## La2Cu2GeAl [P-6m2, hexagonal]
r²SCAN results
ρ: 6.106 g/cm3
average distance from each atom to its closest neighbor: 2.728 Å
cell parameter a: 4.297 Å
cell length c: 8.581 Å
Al-site bond length averaged over the 3 nearest neighbours: 2.481 Å

## ilmenite NiTiO3, -1% axial strain in the [0001] direction
SevenNet-l3i5 (machine-learned potential) results
remark: not the ground state
minimum optical phonon frequency ω_min at the Γ point (imaginary modes negative): 169.3 1/cm

## SrGa4 [I4/mmm, tetragonal]
r2SCAN+rVV10 results
cell volume per atom: 21 Å³/atom
lab value: volume 21.22 Å³/atom (120 K, diffraction)

## MgCN2 [P63/mmc, hexagonal], P = 1.5 GPa
r²SCAN results
remark: without LO-TO splitting
highest phonon wavenumber at q = 0 (without LO–TO splitting): 2327 1/cm

## ZrTi3N2 [Imma]
r²SCAN results
ΔE_f: -1.4 eV per atom

## Ti2NiAl3 [R-3m, rhombohedral]
HSE results
ΔE_f: -0.5 eV per atom

## ScMo2Al4 [I4/mmm, tetragonal]
HSE results
ΔE_f: -0.4 eV per atom

## Ba2ScBiO6 [R-3, rhombohedral], biaxially strained by +2% in the (0001) plane, cell otherwise fixed
r²SCAN results
remark: doubtful
E_strain: 10.78 meV atom⁻¹
average in-plane normal stress (+ tensile, − compressive): 6.004 GPa

## WPt [P4/nmm, tetragonal]
PET-OMAD-S (machine-learned potential) results
ΔE_f: -0.2 eV per atom

## PbZn3Se2Te2 [Pm, monoclinic]
PET-OMat-S (machine-learned potential) results
bulk elastic modulus: 31 GPa

## GaAl2P2N [Imm2]
GGA-PBEsol results
cell volume per atom: 17 Å³/atom

## MgCdSe2 [I-42d, tetragonal]
MACE-MPA-0 (machine-learned potential) results
highest phonon frequency at q = 0 for the cell used in the calculation: 255.1 1/cm

## α-Bi
HSE results
calculated band-gap energy: 0.0 eV
lab value: smallest direct gap 0.01 eV (0 K, L-point gap of a semimetal, indirect band overlap)

## VB [I41/amd, tetragonal]
rSCAN results
density of electronic states g(E) within roughly 0.2 eV on either side of the Fermi level: 0.322 states/eV per atom

## NiAs-type MgSe [P63/mmc], +3% biaxial strain in the (0001) plane, other dimensions held
GGA-PBEsol results
calculated band-gap energy: 1.9 eV
lab value: unstrained MgSe (zinc blende, F-43m): band gap 4.05 eV (300 K)

## CdZn3S3Se [R3m, rhombohedral], shear strain of +1.5% between the [0001] and [11-20] directions
GGA-PBEsol results
calculated band-gap energy: 1.2 eV

## CuSn4 [Ccce], -1% uniaxial strain along [010]
HISS results
calculated band-gap energy: 0.0 eV

## ScGaAl2N4 [Pmm2, orthorhombic]
GGA-PBEsol results
electron band mass: 0.51 m_e

## Hf3ZrC [Pm-3m]
MACE-MPA-0 (machine-learned potential) results
G_VRH: 55.24 GPa
Hill-averaged Young's modulus: 143.9 GPa
single-crystal elastic constant C11: 193.3 GPa
single-crystal elastic constant C12: 85.42 GPa
single-crystal elastic constant C44: 56.12 GPa
Poisson's ratio (Voigt–Reuss–Hill average): 0.302

## Rb3BAs2 [C2/c, monoclinic], P = 3 GPa
HSE results
cell parameter a: 9.397 Å
b-axis length: 9.030 Å
cell length c: 9.327 Å
ρ: 3.758 g/cm3
average distance from each atom to its closest neighbor: 2.518 Å
shortest center-to-vertex distance in the As coordination polyhedron: 1.852 Å
lab value: Rb3BAs2 (C2/c): a = 9.772, b = 9.443, c = 9.649 Å (on the paper's own axes); Rb3BAs2 (monoclinic, C2/c) at ambient pressure: density 3.334 g/cm³ (single crystal, X-ray density)

## CuHg2AlTe4 [Cm, monoclinic]
HSE results
electron band mass: 0.08 m_e

## beta-BeO, biaxially strained by +2% in the (110) plane, cell otherwise fixed
HSE results
calculated band-gap energy: 8.6 eV
lab value: unstrained BeO (wurtzite, P63mc): band gap 10.59 eV

## Na2AuCuSe2 [C2/m]
r2SCAN+D3(BJ)-ATM results
electron band mass: 0.31 m_e

## FePd [I41/amd, tetragonal], (001) plane strained biaxially by +0.5%
HSE results
calculated band-gap energy: 0.0 eV